First-principles data

DFT-HSE06 gives CrGe2S14Y6 (space group P1) a theoretical smallest direct band-gap energy Eg,dir of 1.88 eV.
DFT-r2SCAN gives C6Te2F12 (space group P21/c) a theoretical smallest direct band-gap energy Eg,dir of 2.16 eV.
DFT-r2SCAN gives BeCu2Se4Si (space group I-4) a theoretical smallest direct band-gap energy Eg,dir of 1.58 eV.
DFT-HSE06 predicts that CuGePS (space group R3m) has a theoretical smallest direct band-gap energy Eg,dir of 0.66 eV, a theoretical band gap with SOC of 0.65 eV, a ρ of 4.37 g/cm^3 and an energy relative to competing phases of -14 meV atom⁻¹.
DFT-HSE06 predicts that HfS4Sr2 (space group Pbca) has a theoretical smallest direct band-gap energy Eg,dir of 2.41 eV and a theoretical band gap with SOC of 2.36 eV.
DFT-HSE06 gives Pb3O4 (space group P42/mbc) a theoretical smallest direct band-gap energy Eg,dir of 2.15 eV.
DFT-HSE06 gives MgTe3Zn2 (space group Imm2) a theoretical smallest direct band-gap energy Eg,dir of 2.49 eV.
DFT-HSE06 gives magnetoplumbite-type Co12O19Sr a theoretical smallest direct band-gap energy Eg,dir of 0.91 eV and a theoretical band gap with SOC of 0.88 eV.
DFT-HSE06 gives ordered SnTe0.25S0.75 (space group Pm) a theoretical smallest direct band-gap energy Eg,dir of 1.11 eV.
DFT-HSE06 gives chalcopyrite BeP2Sn a theoretical smallest direct band-gap energy Eg,dir of 1.73 eV.
DFT-HSE06 predicts that La4O13Si3Sr (space group P-3) has a theoretical smallest direct band-gap energy Eg,dir of 6.47 eV.
DFT-HSE06 gives Ca2Bi2Se5 (space group Pnma) a theoretical smallest direct band-gap energy Eg,dir of 1.40 eV.
DFT-HSE06 predicts that KNbO3 (space group Amm2) has a theoretical smallest direct band-gap energy Eg,dir of 4.26 eV.
DFT-HSE06 predicts that ZrSnO4 (space group Cmmm) has a theoretical smallest direct band-gap energy Eg,dir of 3.89 eV.
When MgNa4Se6Si2 (C2) is measured, the band gap is 2.85 eV (UV-vis-NIR diffuse reflectance). DFT-HSE06 predicts that MgNa4Se6Si2 (space group C2) has a theoretical smallest direct band-gap energy Eg,dir of 3.79 eV and a theoretical band gap with SOC of 3.71 eV.
DFT-HSE06 gives O6SbTaTi (space group Cc) a theoretical smallest direct band-gap energy Eg,dir of 3.77 eV and a theoretical band gap with SOC of 3.72 eV.
DFT-HSE06 predicts that Ba2C6MgN6O6 (space group R-3) has a theoretical smallest direct band-gap energy Eg,dir of 5.69 eV.
DFT-HSE06 predicts that O3VYb (space group Pnma) has a theoretical smallest direct band-gap energy Eg,dir of 1.42 eV.
DFT-HSE06 gives Gd2O5Zr (space group C2/c) a theoretical smallest direct band-gap energy Eg,dir of 4.72 eV and a theoretical band gap with SOC of 4.71 eV.
r2SCANh predicts that AgCuSe2 (space group P21/c) has a theoretical smallest direct band-gap energy Eg,dir of 1.22 eV, a theoretical band gap with SOC of 0.91 eV, a ρ of 6.70 g/cm^3 and an energy relative to competing phases of 47 meV atom⁻¹.
DFT-HSE06 predicts that Hg2MgTe3 (space group Cc) has a theoretical smallest direct band-gap energy Eg,dir of 1.00 eV and a theoretical band gap with SOC of 0.71 eV.
DFT-HSE06 predicts that Al2SeTe2 (space group Cc) has a theoretical smallest direct band-gap energy Eg,dir of 2.92 eV and a theoretical band gap with SOC of 2.69 eV.
DFT-HSE06 predicts that AsGaInP (space group R3m) has a theoretical smallest direct band-gap energy Eg,dir of 0.71 eV.
DFT-HSE06 gives AgPSr (space group P63/mmc) a theoretical smallest direct band-gap energy Eg,dir of 0.88 eV, a ρ of 5.36 g/cm^3 and an energy relative to competing phases of -65 meV atom⁻¹.